Simulation summary

r2SCAN+U run on MnLa2SrO6 [No. 11] finished: largest site-resolved magnetic moment = 2.61 Bohr magnetons, magnetisation μ0M = 0.00 T, min(E_non-FM) − EFM = -17 meV per magnetic atom
r2SCAN+rVV10 run on modderite (cobalt monoarsenide) finished: calculated E_gap = 0.00 eV [observed: band gap 0 eV (metallic, no gap)]
HSE06 run on Li3FeN2 (lithium nitridoferrate(III)) [No. 122] finished: average altermagnetic splitting ⟨ΔE⟩ from HSE06 = 0.046 eV
r2SCAN+rVV10 run on IrSbTe4 [No. 7] finished: net magnetic moment μ = 0.00 μ_B/atom
r2SCAN run on Bi6ZnNa [No. 191] finished: V/N = 30.9 Å³ per atom
r2SCAN+rVV10 run on V2MoS6 [P63/mmc] (remark: the magnetic order is undecided) finished: largest site-resolved magnetic moment = 0.96 Bohr magnetons, magnetisation μ0M = 0.14 T, magnitude of the spin polarisation P at the Fermi energy = 6 %, min(E_non-FM) − EFM = 0.0 meV per magnetic atom
PBEsol run on MoMnC [P21/c], (11-1) surface finished: E_vac − EF = 4.16 eV
r2SCAN run on CaTi2Te5 [P-1] finished: E_form = -1.05 eV atom⁻¹
HSE06 run on SiB2CS2 [No. 160] finished: calculated E_gap = 2.84 eV
r2SCAN run on Ta2O3 [No. 148] finished: net magnetic moment μ = 0.00 μ_B/atom
constrained RPA (on r2SCAN's bands without spin) run on Ru2SrO6 [No. 162], bands: r2scan finished: U_cRPA (frontier d bands) = 3.0 eV, Hund's exchange JH of the frontier d bands from constrained RPA = 0.25 eV, frontier d-band interaction-to-bandwidth ratio U/W (cRPA) = 1.29, ion-to-ion electron-transfer cost over the orbitals' spread due to hopping = 1.53
r2SCAN+rVV10 run on SiO2 (silicon(IV) oxide) [No. 36], (100) face finished: surface energy σ = 1.73 J/m^2 [observed: SiO2 (phase not stated): mean surface energy 0.287 J/m² (surface free energy in vacuo)]
r2SCAN+U run on MnLi12O7 [No. 5] finished: incompressibility = 85 GPa
r2SCAN run on YCr2SiC [Cmcm] finished: E_form = -0.42 eV atom⁻¹
r2SCAN run on CaSeO4 (calcium selenate) [No. 60] finished: incompressibility = 104 GPa
r2SCAN run on CsRuO6Cl [No. 166] finished: V/N = 19.6 Å³ per atom
HSE06 run on tetragonal perovskite TcSrO3 finished: calculated minimum vertical gap between the valence and conduction bands = 2.52 eV
r2SCAN run on MgInO2 [Pmmn] finished: D_calc = 4.91 g/cm³, energy relative to competing phases = 52 meV/atom, energy of cohesion = 4.66 eV atom⁻¹
r2SCAN run on CuMoO4 (cupric molybdate) [No. 12] finished: D_calc = 5.00 g/cm³, energy relative to competing phases = 77 meV/atom, energy of cohesion = 5.05 eV atom⁻¹
r2SCAN run on hexagonal rhodium monoboride finished: V/N = 10.1 Å³ per atom
r2SCAN run on ScCuSrF6 [No. 189] finished: D_calc = 4.55 g/cm³, energy relative to competing phases = 175 meV/atom, energy of cohesion = 5.12 eV atom⁻¹
r2SCAN+rVV10 run on Y2GeTe4 [No. 8] finished: calculated E_gap = 0.71 eV
r2SCAN+rVV10 run on ordered GaSb0.5As1.5 [No. 156] finished: E_form = -0.22 eV atom⁻¹
r2SCAN+U run on RbAgFeF6 [Imma] finished: D_calc = 4.14 g/cm³
r2SCAN+U run on ZnPdV2O6 [P2/m] finished: D_calc = 5.52 g/cm³, energy relative to competing phases = 232 meV/atom, DOS at the Fermi level = 0.19 per eV per atom
r2SCAN+rVV10 run on Mn4NbZr(10-17) [No. 160] finished: surface energy σ = 2.47 J/m^2
r2SCAN run on HfRhAg3O5 [No. 63] finished: V/N = 13.1 Å³ per atom
r2SCAN+D4 run on CdSb4Te4 [No. 164] finished: D_calc = 6.53 g/cm³, energy relative to competing phases = 32 meV/atom, DOS at the Fermi level = 0.07 per eV per atom
r2SCAN run on CoFe3Nb2Li2P4 [No. 111] finished: V/N = 13.1 Å³ per atom
r2SCAN+rVV10 run on Ag2CuO4Se [No. 7] finished: net magnetic moment μ = 0.00 μ_B/atom
r2SCAN+rVV10 run on RuCrO5 [No. 44] finished: E_form = -1.34 eV atom⁻¹
r2SCAN+U+rVV10 run on Co2ClF3 [No. 2] finished: E_form = -1.99 eV atom⁻¹